Computed values

- CdAg2SiS4 (P21, #4): HSE06 theoretical least direct gap 2.34 eV, theoretical band gap with spin-orbit coupling 2.33 eV; vs measured: CdAg2SiS4 (Pmn21): band gap = 2.56 eV (powder, diffuse reflectance)